Simulation summary

r2SCAN+D3(BJ) predicts that rhombohedral bismuth selenide has a volume of 29.0 Å³/atom. Experiment gives Bi2Se3 (R-3m) a volume of 28.38 Å³/atom (diffraction).
DFT-PBE gives the (100) surface of RbGeCl3 [P21/m] (21.9 Å film) (remark: doubtful: it includes the strain energy of another functional's geometry) a surface energy per unit area of 0.07 J m-2.
DFT-r2SCAN predicts that the (001) surface plane of N5 Ta4 [I4/m] (4.3 Å film) has a surface energy per unit area of 1.50 J m-2.
DFT-PBE gives the (11-20) surface of Ga2Al2N3P [P3m1] (8.3 Å film) a surface energy per unit area of 0.75 J m-2.
PBE+D3(BJ) gives Pt3SeS5 [P3m1] a lattice parameter a of 3.609 Å and a c-axis lattice parameter of 14.10 Å.
DFT-PBEsol predicts that the (001) surface plane of monoclinic zinc tungstate (10.0 Å film) has an electron affinity χ of 4.79 eV.
DFT-PBE gives zircon-type ScAsO4 [I41/amd] a volumetric mass density of 4.273 g/cm3, a ⟨dNN⟩ of 1.785 Å, a lattice parameter a of 6.809 Å, a c-axis lattice parameter of 6.164 Å and an As–neighbour distance averaged over the 4 closest atoms of 1.707 Å. In the lab, ScAsO4 (I41/amd) shows a = 6.71, c = 6.113 Å (zircon).
DFT (LDA) predicts that C substituting for N in CaN2 [I4/mmm] (1 in 16) has a DOS within ~0.4 eV of EF of 0.434 states/eV per atom.
DFT-r2SCAN predicts that wurtzite zinc sulfide has a lattice parameter a of 3.807 Å and a c-axis lattice parameter of 6.247 Å. Measurements on ZnS (P63mc) find a = 3.82, c = 6.25 Å (wurtzite).
DFT-PBEsol predicts that the (010) surface plane of Ag1 In3 Na2 S6 [C2/m] (17.0 Å film) has a calculated VBM–CBM gap of 1.14 eV.
HSE06@PBE gives scheelite-type PbWO4 [I41/a] a calculated minimum vertical band gap of 4.527 eV. Experimentally, it has an optical gap of 3.8 eV (Urbach fit of room-temperature absorption edge).
DFT-PBEsol predicts that zirconium replacing titanium (ZrTi) in Nb1 O4 Ti1 [I-4m2] (1 in 5) has a net μ_spin per cell of 3.006 μ_B and a maximum local spin moment of 0.355 μ_B.
MACE-MPA-0+D3(BJ) (machine-learned potential) gives the (110) surface of half-Heusler ScAuSn [F-43m] (6.9 Å film) a surface energy per unit area of 1.46 J m-2.
DFT (LDA) gives Ge1 Sb1 Sc1 Se5 Sn1 [P3m1] (remark: doubtful: it includes the strain energy of another functional's geometry) a formation enthalpy of -0.62 eV atom⁻¹.
DFT-PBEsol gives Hf1 S4 Sn1 [Pc] a conduction-band effective mass of 0.55 m₀.
DFT (LDA) predicts that the (11-20) surface plane of AgInTe2 (silver indium telluride) [R3m] (4.7 Å film) has an ionisation energy of 5.53 eV.